Computed values

| Crystal | Space group | Theory | Result | expt. |
|---|---|---|---|---|
| baddeleyite (zirconia) | - | r²SCAN | calculated least direct gap 4.20 eV | smallest direct gap = 5.3 eV (monoclinic, electron energy loss spectroscopy) |
| VMg6O8 | Fm-3m, no. 225 | HSE | calculated least direct gap 2.95 eV; density 3.65 g/cm³; energy above competing phases 36 meV/atom | - |
| Fe4CaRaO7 | Cc, no. 9 | r2SCAN+U | calculated least direct gap 1.73 eV | - |
| CuHg2GaS4 | I-42m | HSE | calculated least direct gap 1.11 eV; calculated band gap with spin-orbit coupling 1.09 eV; density 6.18 g/cm³; energy above competing phases 19 meV/atom | - |
| TiCrO4 | P21/c, no. 14 | HSE | calculated least direct gap 1.09 eV | - |
| RbNaO2H2 | I4/mcm, no. 140 | HSE | calculated least direct gap 5.53 eV | - |
| Ca2Si2AsP3 | Cmm2, no. 35 | HSE | calculated least direct gap 0.77 eV | - |
| BeMgTe2 | I-42d, no. 122 | HSE | calculated least direct gap 2.86 eV; calculated band gap with spin-orbit coupling 2.57 eV | - |